Compound; Space group; Case; experiment; Method; Result
Cu2ZrAs2; P-3m1, trigonal; -; -; r²SCAN+D3(BJ)+SOC; mean atomic volume 16.8 Å3/atom
SiO2; P1, triclinic; -; SiO2 (P42/mnm): optical gap 8.75 eV (single crystal, 290 K, optical absorption threshold); HISS; calculated lowest direct bandgap 8.588 eV
Ba4Tl3InSb4; Cm, monoclinic; -; -; DFT (PBEsol); mean atomic volume 36.9 Å3/atom
MgCd2Sn; P4/mmm, tetragonal; at the lattice parameters of MgAg2Sn; -; r2SCAN meta-GGA; "average nearest-neighbor distance ⟨d_NN⟩ 3.007 angstrom; mean Cd-site bond distance (CN = 12) 3.015 angstrom"
Ga2SbBi; I-42d, tetragonal; -; -; r2SCAN meta-GGA; "C44 36.99 GPa; Poisson's ratio ν_H in the Hill approximation 0.245; v_L (polycrystal) 3.674 km s⁻¹; S-wave velocity of the polycrystalline material 2.136 km s⁻¹; Debye characteristic temperature from elastic data 226.2 K"
GaPO2S2; P1, triclinic; -; -; DFT (PBEsol); formation energy per atom -1.25 eV atom⁻¹
CsTlTiCl5Br; Imm2, orthorhombic; -; -; r²SCAN+SOC; calculated lowest direct bandgap 2.038 eV
SrGe2Br5Cl; Cm, monoclinic; -; -; rVV10; "harmonic average of the effective mass of holes over crystal directions 1.487 m0; frequency of the highest optical mode at Γ in the computed cell 185.3 cm⁻¹"